DFT results

Task: estimate the PBEsol result for MoPd4 in I4/m.
Answer: C33 321.8 GPa, C44 129.4 GPa, Poisson's ratio νH in the Hill approximation 0.321, polycrystalline longitudinal elastic wave velocity vl 5.491 km s⁻¹, vt (polycrystal) 2.817 km s⁻¹ and Debye temperature from elastic wave velocities 385.2 K

In experiments on unstrained Bi2Se2Te (alloy, R-3m), the band gap is 0.25 eV (ARPES at 10-80 K).
Task: estimate the LDA (VWN) result for tetradymite-type Bi2Se2Te (+0.75% biaxial strain parallel to (0001)).
Answer: theoretical energy band gap 0.6 eV

Q: What does r2SCAN give for Ba2Ag5YSe5S in Cm?
A: The calculated density is 6.196 g/cm³, the average nearest-neighbour interatomic distance is 2.727 Å, the a is 14.34 Å, the b lattice parameter is 4.316 Å, the cell parameter along the c axis is 11.55 Å and the lattice angle β of the conventional cell is 94.33 deg.

Q: What does r2SCAN give for Ga4N3As in P3m1 (-3% uniaxial strain along [1-100]) (remark: without LO-TO splitting)?
A: The highest optical phonon frequency at Γ is 652 cm^-1.